Simulation summary

Crystal	Symmetry	System	measured	Functional	Volume [Å^3/atom]
ZnAu	P-3m1	3 + 3 superlattice	ZnAu (Pm-3m): volume 16.23 Å³/atom (diffraction)	PET-OMat-S (machine-learned potential)	16.7